According to PET-OMAD-S (machine-learned potential), MgPbS2 (P4/mmm) has a volume of 22 Å³/atom. At the PET-OMat-S (machine-learned potential) level, rutile SnO₂ ((001) biaxial strain, ε_∥ = +4.5%, ε_⊥ = 0) shows an energy relative to the unstrained cell of 46.16 meV/atom and a mean in-plane stress, positive in tension of 11.31 GPa. As measured, unstrained TaB2 (P6/mmm) has a volume of 8.81 Å³/atom (diffraction). At the PBE level, hexagonal TaB₂ (-3% (112̄0) biaxial strain) shows a volume of 9 Å³/atom. Experiment gives BeO (P63mc) at ambient pressure a volume of 6.90 Å³/atom (diffraction). At the SCAN level, bromellite (BeO) (at p = 20 GPa) shows a volume of 6 Å³/atom. According to rev-vdW-DF2, CaAlSiH (P3m1) has a computed smallest direct gap of 1.252 eV. According to PBEsol, BeLiPS₄ (I4̄) has a volume of 19 Å³/atom. In experiments on NaO4I (I41/a), the volume is 14.18 Å³/atom (diffraction). At the PBE level, scheelite-type NaO₄I (I4₁/a) shows a volume of 15 Å³/atom. At the SCAN level, LaH₃ (Fm3̄m) shows a formation energy of -0.7 eV/atom. At the PET-OMAD-S (machine-learned potential) level, Al₂PN (R3m) (remark: without LO-TO splitting) shows a highest zone-center phonon frequency of 647 cm-1. At the HSE06@PBE level, InBPSb (R3m) ((0001) biaxial strain, ε_∥ = +3%, ε_⊥ = 0) shows a computed smallest direct gap of 1.002 eV. At the PET-OMAD-S (machine-learned potential) level, Li₃NaH₄ (Pm3̄m) shows an elastic Debye temperature of 724.8 K. At the PBEsol level, Ta₂CaO₆ (P3̄1m) shows a bulk modulus of 112 GPa. In the lab, Al0.5In0.5P (alloy, F-43m) shows a smallest direct gap of 2.69 eV (film, 5 K). According to GLLB-SC, AlInP₂ (P4̄m2) has a computed band gap of 2.7 eV. At the PBEsol level, PtZn (P4/mmm) (on the lattice of NiZn) shows a density of states within about 0.2 eV of the Fermi level of 0.175 states/eV per atom, a mean Fermi velocity of 13.05 10⁵ m/s, a Drude plasma energy (mean over directions) of 8.487 eV, a Drude plasma energy (in the basal plane) of 7.494 eV, a Drude plasma energy (along c) of 10.19 eV and a resistivity times mean free path, ρλ (mean over directions) of 9.240 10⁻¹⁶ Ω m². In experiments on Li (Im-3m) at ambient pressure, the plasma energy is 6.4 eV (by fitting optical data). According to PBEsol, body-centered cubic Li (at p = 1 GPa) has a density of states within about 0.2 eV of the Fermi level of 0.473 states/eV per atom, a mean Fermi velocity of 8.320 10⁵ m/s, a Drude plasma energy (mean over directions) of 6.864 eV and a resistivity times mean free path, ρλ (mean over directions) of 9.015 10⁻¹⁶ Ω m². As measured, CaAl2Ge2 (P-3m1) has a volume of 21.68 Å³/atom (293 K, diffraction). According to revPBE+D3(BJ), CaAl2Ge2 (P-3m1) has a volume of 21 Å³/atom. At the MACE-MPA-0 (machine-learned potential) level, TaVC₂ (P6̄m2) shows a volume of 12 Å³/atom. At the r2SCAN level, rock-salt CaSe (Fm-3m) shows a hole mass (harmonic mean over directions) of 0.432 m_e. At the SevenNet-0 (machine-learned potential) level, TaTi2C3 (P-3m1) shows a formation energy of -0.9 eV/atom. According to SevenNet-l3i5 (machine-learned potential), MgGeN₂ (R3̄m) has a lowest optical phonon at the zone centre (negative if imaginary) of 161.4 cm⁻¹. According to LDA, B1 BaSe has a shear modulus (Hill average) of 24.30 GPa, a Young's modulus (Hill average) of 61.65 GPa, an elastic constant C11 of 104.9 GPa, an elastic constant C12 of 14.16 GPa, an elastic constant C44 of 15.57 GPa and a Poisson's ratio (Hill average) of 0.269. At the LDA level, L12 Al₃Sc (Pm3̄m) (at p = 10 GPa) shows a density of states within about 0.2 eV of the Fermi level of 0.278 states/eV per atom and a mean Fermi velocity of 8.241 10⁵ m/s. At the LDA level, Al₄P₃As (R3m) shows a hole mass (harmonic mean over directions) of 0.333 m_e, a shear modulus (Hill average) of 45.85 GPa, a Young's modulus (Hill average) of 116.8 GPa, an elastic constant C11 of 156.3 GPa and an elastic constant C12 of 55.96 GPa. When In0.5Ga0.5N (alloy, wurtzite, P63mc) is measured, the band gap is 1.75 eV (film, 295 K, optical absorption). According to HSE03, GaInN₂ (P4̄m2) has a computed band gap of 1.2 eV. At the PBE level, TiW2 (I4/mmm) shows a volume of 16 Å³/atom. Measurements on unstrained LiF (Fm-3m) find a volume of 8.17 Å³/atom (diffraction). At the PET-OMAD-S (machine-learned potential) level, LiF (Fm-3m) (+0.5% uniaxial strain along [001]) shows a volume of 8 Å³/atom. At the WC level, GaIn₂Cu₃O₆ (C2/m) shows an energy of mixing from CuGaO2 and CuInO2 in the R-3m structure of 13.43 meV/atom. In experiments on NaCl (Fm-3m), the shear modulus is 14.71 GPa (300 K, isotropic average from single-crystal constants), the Young's modulus is 40.1 GPa, the C11 is 49.4 GPa (295 K) and the C12 is 12.6 GPa (single crystal). At the PBE level, NaCl shows a hole mass (harmonic mean over directions) of 1.362 m_e, a shear modulus (Hill average) of 14.32 GPa, a Young's modulus (Hill average) of 35.76 GPa, an elastic constant C11 of 47.45 GPa and an elastic constant C12 of 11.87 GPa. Measurements on AlSb (F-43m) find a highest zone-centre phonon of 319 cm⁻¹ (infrared reststrahlen reflectivity). According to PBEsol, wurtzite AlSb (P6₃mc) (remark: without LO-TO splitting) has a highest zone-center phonon frequency of 319 cm-1. In the lab, unstrained Si (4-layer polytype, P63/mmc) shows a highest zone-centre phonon of 516 cm⁻¹ (powder, Raman at room temperature). At the PBEsol level, 2H-Si (uniaxial strain ε = +1.6% along [112̄0]) (remark: without LO-TO splitting) shows a highest zone-center phonon frequency of 499 cm-1. According to r2SCAN, WGeTa (I4mm) has an elastic Debye temperature of 311.7 K. According to r2SCAN, V3Co (Pm-3n) (on the lattice of V3Ir) has a density of states within about 0.2 eV of the Fermi level of 0.746 states/eV per atom, a spin polarisation near the Fermi level of 21.77 % and a largest spin moment on one atom of 0.697 μB.